ThAu2Si2 (I4/mmm) / r²SCAN / photon-energy span of the hyperbolic band: 0.00 eV / CIELAB chroma C*<sub>ab</sub>: 1 / color coordinate L*: 79 / a* (CIE 1976 L*a*b*): -1 / CIELAB yellow-blue coordinate b*: 0.00 / smallest principal plasma frequency ħω_p: 3.58 eV
monoclinic Ti<sub>2</sub>HfS<sub>6</sub> (C2/m) / r²SCAN / static relative permittivity: 83.6
orthorhombic CdLi<sub>2</sub>TeI<sub>2</sub> (Imm2) / r²SCAN+rVV10 / mass per unit volume: 4.22 g/cm³ / formation energy ΔE<sub>cp</sub> relative to the most competing phases: 78 meV per atom / energy of cohesion: 2.67 eV atom⁻¹
ScOBr (Pmmn) / r²SCAN / calculated E<sub>P</sub> at the smallest direct gap: 0.21 eV
trigonal BiTeI (P3m1) / HSE06 / calculated smallest direct band-gap energy E<sub>g</sub>,dir: 1.60 eV [observed: BiTeI (P-3m1): band gap = 0.38 eV]
orthorhombic CoMoP (Pnma) / r²SCAN / charge-current spin polarization P<sub>j</sub> (majority spin positive): 31 % / min. plasma freq. over all directions: 1.63 eV / largest principal plasma frequency: 2.75 eV / resistivity scaling figure of merit ρ<sub>0</sub> × λ: 25.5 10⁻¹⁶ Ω m² / ρλ figure of merit along the optimum axis: 17.5 10⁻¹⁶ Ω m² / worst-axis ρλ product: 46.6 10⁻¹⁶ Ω m²
LuAgSe2 (P-421m) / r²SCAN / magnetic moment per atom: 0.00 Bohr magnetons per atom
orthorhombic AgYBaTe<sub>3</sub> (Cmcm) / an independent-particle absorption spectrum (r²SCAN+rVV10, shifted to HSE06's gap) / birefringence (λ = 589 nm): 0.018 / n(589 nm): 3.18 / calculated absorption onset relative to the band gap: 0.42 eV
melilite-type MnSr<sub>2</sub>Si<sub>2</sub>O<sub>7</sub> / r²SCAN / maximum local magnetic moment: 3.99 μ_B / saturation magnetic polarisation J<sub>s</sub>: 0.00 T / FM stabilisation energy against the most favourable competing order: -3 meV per magnetic atom
orthorhombic BiSCl (Pnma) / HSE06 / calculated bandgap: 2.22 eV [observed: band gap = 1.9 eV (powder)]
monoclinic AsOCl (P2<sub>1</sub>/c) / r²SCAN+D4 / magnetic moment per atom: 0.00 Bohr magnetons per atom
orthorhombic Cu<sub>2</sub>Li<sub>3</sub>SbO<sub>6</sub> (Fddd) / r²SCAN / E<sub>f</sub>: -1.56 eV atom⁻¹
tetragonal Hf<sub>2</sub>KN<sub>3</sub> (I4/mmm) / a calculation of effective masses (r²SCAN on HSE06's structure, without spin-orbit coupling) / averaged hole mass from the r2SCAN meta-GGA: 0.60 mₑ / electron effective mass for density of states calculations: 0.71 mₑ / lightest principal electron mass: 0.23 mₑ / effective electron mass m<sub>n</sub>* in the direction of largest mass: 9.47 mₑ / vertical energy gap from the conduction band edge to the next band up: 1.70 eV / DOS effective mass m<sub>d</sub>* for holes: 1.24 mₑ
rhombohedral Sc<sub>2</sub>CBr<sub>2</sub> (R-3m) / r²SCAN+rVV10 / magnetic moment per atom: 0.00 Bohr magnetons per atom
CsPb2Nb3O10 (P4/mmm) / DD-r²SCANH with spin-orbit coupling / calculated bandgap: 3.10 eV
NaCuTiS3 (Cmcm) / r²SCAN+rVV10 / magnetic moment per atom: 0.00 Bohr magnetons per atom
tetragonal Cu<sub>2</sub>BaO<sub>2</sub> (I4<sub>1</sub>/amd) / r²SCAN+rVV10 / calculated E<sub>P</sub> at the smallest direct gap: 0.00 eV
orthorhombic YGe<sub>2</sub> (Cmmm) / r²SCAN / mass per unit volume: 6.07 g/cm³ / formation energy ΔE<sub>cp</sub> relative to the most competing phases: 75 meV per atom / energy of cohesion: 4.57 eV atom⁻¹ / electronic DOS g(E<sub>F</sub>): 0.28 per eV per atom
NaCl-type LuSe / PBEsol / phonon-limited (1/ρ)(dρ/dT) at room temperature: 0.34 % per K
trigonal Ga<sub>2</sub>GeSb<sub>2</sub>Te<sub>5</sub> (P-3m1) / r²SCAN+rVV10 / mean atomic volume: 31.1 Å3/atom
B-Ta<sub>2</sub>O<sub>5</sub> / HSE06 / calculated bandgap: 4.73 eV [observed: Ta2O5 (phase not stated): band gap = 4.0 eV (approximate)]
orthorhombic YSBr (Pmmn) / r²SCAN / calculated E<sub>P</sub> at the smallest direct gap: 0.00 eV
hexagonal TaNaS<sub>2</sub> (P6<sub>3</sub>/mmc), temperature: 300 / Boltzmann equation in PET-MAD, on a structure that the potential relaxed and DFT didn't / coherence fraction κ<sub>C</sub>/κ<sub>L</sub> at room temperature (MLIP, BTE): 1 % / relative contribution of four-phonon processes to the scattering of heat-carrying modes at room temperature, from the Boltzmann transport equation with a machine-learned potential: 14 % / phonon MFP at 50% of cumulative κ<sub>L</sub> at room temperature from the Boltzmann transport equation with an MLIP: 62.6 nm
trigonal Sn<sub>2</sub>Sr (P-3m1) / r²SCAN / E<sub>f</sub>: -0.59 eV atom⁻¹
Ca(OCN)2 (C2/m) / rev-vdW-DF2 / mass per unit volume: 2.03 g/cm³ / formation energy ΔE<sub>cp</sub> relative to the most competing phases: 165 meV per atom
LiLuZnF6 (P312) / r²SCAN / optical dielectric constant: 2.28 / min ω<sub>opt</sub>(Γ): 116 cm^-1 / maximum phonon frequency ω<sub>max</sub> at Γ (with NAC): 536 cm^-1
orthorhombic MgBaH<sub>4</sub> (Cmcm) / a symmetry test for piezoelectricity / maximum shear piezoelectric coefficient: 0.0 pC/N
cubic TlRbCs<sub>2</sub>F<sub>6</sub> (Fm-3m) / HSE06, on the structure from r²SCAN, of the electrons alone, at long wavelengths / n (HSE06): 1.476 / optical birefringence from the HSE06 hybrid functional: 0.000
orthorhombic Nb<sub>2</sub>LiO<sub>5</sub> (Cmcm) / r²SCAN / mass per unit volume: 4.52 g/cm³ / formation energy ΔE<sub>cp</sub> relative to the most competing phases: 50 meV per atom / energy of cohesion: 6.33 eV atom⁻¹ / electronic DOS g(E<sub>F</sub>): 0.14 per eV per atom
LiRhPdSn (F-43m) / r²SCAN / magnetic moment per atom: 0.00 Bohr magnetons per atom
Zr2SiAs3 (P-4m2) / r²SCAN+rVV10 / total solar absorptance of a smooth, flat surface: 48 % / −Re(ε)/Im(ε) at a wavelength of 633 nm: 0.00 / optical reflectivity at a wavelength of 633 nm: 49 %
FeB-type YCu (Pnma) / r²SCAN / electron-phonon resistivity at 300 K: 44.6 μΩ-cm